## anticotunnite lithium oxide
r²SCAN results
bulk modulus: 81 GPa
expt.: bulk modulus 188 GPa (anti-cottunite)

## HgSb2O6 in P-31m, start: r²SCAN
GW (G0W0@r2SCAN) results
calculated electronic band gap: 2.53 eV

## Hf<sub>2</sub>N<sub>5</sub>SrTa<sub>2</sub> in #166
r²SCAN results
mean atomic volume: 12.1 Å3/atom

## N<sub>6</sub>NaNb<sub>6</sub>S<sub>6</sub>Zr<sub>3</sub> in #162
r²SCAN results
magnetization M: 0.00 μB/atom

## F<sub>7</sub>RhSn in #52
r²SCAN results
CO adsorption energy with the functional used in this calculation: -2.63 eV
intramolecular bond distance in adsorbed CO: 1.127 angstrom

## Al<sub>3</sub>CaMg<sub>5</sub>Na<sub>3</sub>P<sub>8</sub> in #1
r²SCAN results
mean atomic volume: 20.9 Å3/atom

## AuNa<sub>2</sub>O<sub>4</sub>Ta in #15
the study of doping limits (r2SCAN, against HSE06's band edges) results
E<sub>F</sub> − E<sub>V</sub> at the p-type doping limit: -1.35 eV
E<sub>C</sub> − E<sub>F</sub> at the n-type doping limit: 2.66 eV

## alpha-AlLiO<sub>4</sub>Si in #146
HSE06 results
calculated electronic band gap: 7.04 eV

## AlZrTe3Cl(0001) surface in No. 164
r2SCAN+D4 results
work function φ: 6.50 eV

## Ba5Ca3Te8 in R-3m
r2SCAN+rVV10 results
magnetization M: 0.00 μB/atom

## As<sub>4</sub>Mg<sub>11</sub>Se<sub>5</sub> in #119
r²SCAN results
magnetization M: 0.00 μB/atom

## bromellite (beryllium oxide)
HSE06 results
calculated minimum direct energy gap: 9.58 eV
expt.: band gap 10.2 eV (bromellite)

## H<sub>6</sub>K<sub>2</sub>MnRh in #225
r²SCAN results
largest atom-resolved magnetic moment: 3.99 Bohr magnetons
saturation magnetization: 0.00 T
abs(P(E<sub>F</sub>)): 0.00 %
FM stabilisation energy against the most favourable competing order: -121 meV per magnetic atom

## Bi<sub>4</sub>Ni<sub>2</sub>Pb<sub>2</sub>Tl in #31
r²SCAN results
theoretical density: 9.91 g cm⁻³
decomposition energy ΔE<sub>d</sub> (compound minus competing phases): 37 meV atom⁻¹
atomisation energy per atom: 2.90 eV/atom
D(E<sub>F</sub>): 0.52 per eV per atom

## gadolinium oxide (Gd<sub>2</sub>O<sub>3</sub>) in #186
HSE06 results
calculated minimum direct energy gap: 5.32 eV
expt.: Gd2O3 (C2/m): optical gap 5.1 eV (roughly, at an unstated temperature, by electron energy-loss spectroscopy, on a thinned polycrystal)

## Zn3SbTe2 in Cmc21, (110) surface
r²SCAN results
specific surface energy: 0.32 J m⁻²